Computed values

| Crystal | Symmetry | Case | experimental value | Functional | Remark | Result |
|---|---|---|---|---|---|---|
| cubic AgTe3 | No. 229 | - | AgTe3 (phase not stated): band gap 0 eV (a metal, no gap) | r2SCAN+rVV10 | - | calculated band gap 0.00 eV |
| orthorhombic manganese aluminum (MnAl) | No. 51 | - | - | DFT (r2SCAN) | - | shear modulus 66 GPa; Young's modulus 159 GPa |
| ramsdellite manganese(IV) oxide | No. 62 | - | volume 9.85 Å³/atom (diffraction) | r2SCAN+rVV10 | - | volume 9.7 Å³/atom |
| monoclinic Sc15Ru8OsPt7Si | No. 8 | (11-1) surface | - | DFT (PBEsol) | - | surface energy 2.15 J/m2 |
| trigonal BaSn2Te2 | No. 164 | - | - | r2SCAN+rVV10 | - | energy of formation -0.80 eV/atom |
| YAl2 | Cmmm | - | YAl2 (Fd-3m): formation enthalpy -151 kJ/mol (298 K) | DFT (r2SCAN) | - | energy of formation -0.39 eV/atom |
| LuMo(PO4)3 | P21/c | - | - | hybrid DFT (HSE06) | - | calculated band gap 2.98 eV |
| orthorhombic Zr36ReAl17C18 | No. 38 | - | - | DFT (r2SCAN) | - | density 5.51 g/cm³; cohesive energy 6.42 eV/atom; states at Fermi level 0.326 per eV per atom |
| orthorhombic red copper oxide (Cu2O) | No. 57 | - | Cu2O (cuprite, Pn-3m): density 6.1047 g/cm³ (299 K, X-ray density) | r2SCAN+U+rVV10 | - | density 6.29 g/cm³; energy above competing phases 44 meV/atom |
| monoclinic GaAl3O6 | No. 4 | - | GaAl3O6 (alloy, R-3c): band gap 7.88 eV (film, XPS energy-loss onset) | hybrid DFT (HSE06) | - | calculated band gap 6.35 eV |
| Sr3Lu(BO3)3 | P63mc | - | - | r2SCAN+U ΔSCF, scaled to measurement | in a strongly distorted host | estimated energy of Ce³⁺'s lowest 4f-5d absorption 3.19 eV |
| orthorhombic calcium metatantalate | - | H_i | - | derived from HSE06, and from the study of a defect (r2SCAN, against HSE06's band edges) | - | formation energy of H⁺ at hydrogen's donor level 1.64 eV |
| orthorhombic Nd2Cu2O5 | No. 55 | - | - | DFT (r2SCAN) | - | bulk modulus 146 GPa |
| cubic LiRhZnGe | No. 216 | - | - | r2SCAN+rVV10 | - | net moment 0.00 μB/atom |
| orthorhombic Ti3Fe3AlSb3 | No. 44 | - | - | DFT (r2SCAN) | - | density 7.31 g/cm³; energy above competing phases 182 meV/atom; cohesive energy 4.16 eV/atom |
| tetragonal Sc5Ge2S3 | No. 139 | - | - | DFT (r2SCAN) | - | net moment 0.00 μB/atom |
| monoclinic Rb3La4BiTiTa4O21 | No. 11 | - | - | DFT (PBEsol) | - | calculated least direct gap 2.93 eV |
| tetragonal Na5In4I9 | No. 139 | - | - | r2SCAN+rVV10 | - | net moment 0.00 μB/atom |
| rhombohedral Ti6Al2Sn2N3 | No. 166 | (0001) surface | - | DFT (r2SCAN) | - | surface energy 0.25 J/m2 |
| orthorhombic Hf2Nb3Si4 | No. 62 | - | - | DFT (r2SCAN) | - | volume 16.4 Å³/atom |
| rhombohedral Ti9Pt2C8 | No. 166 | - | - | DFT (r2SCAN) | - | density 7.23 g/cm³; energy above competing phases 42 meV/atom; cohesive energy 6.96 eV/atom; states at Fermi level 0.41 per eV per atom |
| tetragonal CoPd7 | No. 139 | - | - | DFT (r2SCAN) | - | calculated band gap 0.00 eV |
| BaCo2P4 | I4/mmm | (100) surface | - | DFT (r2SCAN) | - | work function 4.01 eV |
| tetragonal Ti6Ni17Si7 | No. 107 | - | - | DFT (r2SCAN) | - | energy of formation -0.69 eV/atom |
| Sc2TeO6 | P321 | - | - | r2SCAN+rVV10 | - | shear modulus 73 GPa; Young's modulus 191 GPa |
| monoclinic La4RhSn4 | No. 12 | - | - | DFT (r2SCAN) | - | net moment 0.00 μB/atom |
| monoclinic Zr28Ti8In9Pb4C20Bi7Te | No. 8 | - | - | DFT (r2SCAN) | - | density 7.45 g/cm³; energy above competing phases 54 meV/atom; cohesive energy 5.95 eV/atom; states at Fermi level 0.28 per eV per atom |
| triclinic TaMo5HTe8 | No. 2 | (001) surface | - | DFT (r2SCAN) | - | surface energy 0.29 J/m2 |
| monoclinic KSrSiTe3 | No. 12 | - | - | DFT (r2SCAN) | - | bulk modulus 18 GPa |
| trigonal In12Ga11Si2P23 | No. 156 | - | - | r2SCANh | - | calculated band gap with spin-orbit coupling 0.57 eV; density 4.41 g/cm³; energy above competing phases 70 meV/atom |
| Si3As | P-3m1 | - | - | hybrid DFT (HSE06) | - | calculated band gap 0.88 eV |
| orthorhombic indium oxide hydroxide (InO(OH)) | No. 31 | - | - | the study of doping limits (r2SCAN, against HSE06's band edges) | - | n-type doping limit below the conduction-band bottom -0.38 eV |